With DD-r²SCANH with spin-orbit coupling, we obtain for BiBO3 [No. 14] a theoretical bandgap energy of 4.87 eV.

Calculations on ZrCl2 [No. 194] with r²SCAN+rVV10 yield a magnetization M of 0.00 Bohr magnetons per atom.

With r²SCAN, we obtain for a (221)-oriented surface of Hf8C3N2 [No. 12] (remark: on (221), next to Hf) an Ea(H2* dissociation, r2SCAN) of 0.11 eV, an adsorption energy ΔE_ads of H2 dissociated into neighboring fragments, calculated with r2SCAN of -1.82 eV and an ETS for H2 dissociation in r2SCAN of -0.12 eV.

Calculations on the (11-1) surface of K3GeTe3 [C2/c] with r²SCAN+rVV10 yield a surface energy γ of 0.30 J/m2.

Calculations on the neutral V_{S} defect in Pt5S4 [No. 14] with r²SCAN yield a change in total cell magnetization due to one vacancy of 0.00 μ_B.

Calculations on a (112)-oriented surface of Sc4Hf3O12 [No. 2] with r²SCAN yield an ionization energy of 6.75 eV.

Calculations on a (131)-oriented surface of LaMg4Al2 [No. 65] with r²SCAN yield a surface energy γ of 0.87 J/m2.

Calculations on Bi4As2S3 [No. 164] with HSE06+D3 yield a magnetization M of 0.00 Bohr magnetons per atom.

Calculations on Ti3AsN [No. 63] with r²SCAN yield an elongation of the equilibrium crystal shape of 1.48, a Wulff shape flatness of 1.01, a dominant facet family's share of the equilibrium crystal shape (ECS) area of 65 %, a surface energy weighted by Wulff facet area fractions of 1.65 J/m2, a 5 nm particle formation energy of -1.208 eV per atom and an ECS sphericity of 0.86.

With r²SCAN, we obtain for a (310)-oriented surface of ordered Ba0.75Sr0.25O [No. 221] a surface energy γ of 0.56 J/m2.

With r²SCAN, we obtain for TaIr [Pmma] a mean atomic volume of 15.8 Å³ per atom. When it is measured, the volume is 15.47 Å³/atom (diffraction).

Calculations on a (111)-oriented surface of Lu2Hf2O7 [No. 12] with r²SCAN yield a surface energy γ of 1.11 J/m2.

Calculations on Ba3Ca2Si2N6 [No. 15] with r²SCAN yield a compression modulus of 83 GPa.

Calculations on SnV4O12 [No. 5] with r²SCAN+U yield a theoretical smallest direct gap of 3.18 eV.

With r²SCAN, we obtain for the neutral V_{W} defect in WRu2 [No. 141] a change in total cell magnetization due to one vacancy of 0.00 μ_B.

Calculations on VRh4Pt4 [No. 139] with r²SCAN yield a mean atomic volume of 14.3 Å³ per atom.

With r²SCAN, we obtain for LaRhIn5 [P4/mmm] a magnetization M of 0.00 Bohr magnetons per atom.

Calculations on Y4CO3 [No. 13] with r²SCAN yield a compression modulus of 149 GPa.

With r²SCAN, we obtain for NaZr4Se8 [No. 166] a mean atomic volume of 27.4 Å³ per atom.

With HSE06, as a correction to r²SCAN+rVV10, we obtain for the (100) surface of CdSiN2 [Pna21] an ionization energy I from DFT-HSE06 of 6.00 eV and an EA (HSE06) of 3.14 eV.

Calculations on the (001) surface of Sc4Ni3Ir [Pmmm] (no spin) with r²SCAN yield a surface energy γ of 1.47 J/m2.

Calculations on CdIn4Sb4S [No. 160] with the study of doping limits (r²SCAN+rVV10, against HSE06's band edges) yield an n-type Fermi-level pinning position below the conduction band edge of -0.171 eV and a p-type pinning energy relative to the VBM of -0.33 eV.

Calculations on a (110)-oriented surface of Hf5Si4 [No. 92] with r²SCAN (remark: on (110), with the saddle 0.22 eV below the gas) yield an activation barrier Ea for dissociative adsorption of H2(g) calculated with the r2SCAN functional of 0 eV.

Calculations on a (210)-oriented surface of Sr2InGe3 [No. 62] with r²SCAN yield a surface energy γ of 0.67 J/m2.

With r²SCAN, we obtain for WZn3 [No. 221] a magnetization M of 0.00 Bohr magnetons per atom.

Calculations on a neutral Zn vacancy in La3Pt2Zn3 [Cmcm] with r²SCAN yield a change in total cell magnetization due to one vacancy of 0.00 μ_B.

Calculations on Gd12Ta3PO28 [No. 12] with r²SCAN (remark: the magnetic order is undecided) yield a maximum atomic magnetic moment μ_max of 6.87 μ_B, a Js of 0.00 T and an energy of the lowest non-ferromagnetic order relative to the ferromagnetic state of -3 meV per magnetic atom.

With r²SCAN, we obtain for In2WO6 [No. 19] a theoretical bandgap energy of 3.20 eV.

Calculations on interstitial Ni in Ga2SiTe [I-42d] with r²SCAN+rVV10 yield a binding energy of a single interstitial Ni atom of -1.12 eV, a relaxation volume Ω_rel of an interstitial nickel atom of 3.5 Å3 and a net spin moment change of the simulation cell after inserting one nickel atom of 0.00 μ_B.

With HSE06, we obtain for Ba2BiIrO6 [R-3] a theoretical bandgap energy of 1.23 eV.

Calculations on Bi2SnS4 [R-3m] with r²SCAN yield a high-frequency dielectric constant ε∞ (r2SCAN) of 13.03.

Calculations on a (10-10)-oriented surface of DyMn6Ge6 [No. 191] (slab: large) with RPBE yield a *OH adsorption energy ΔE from RPBE of -1.17 eV.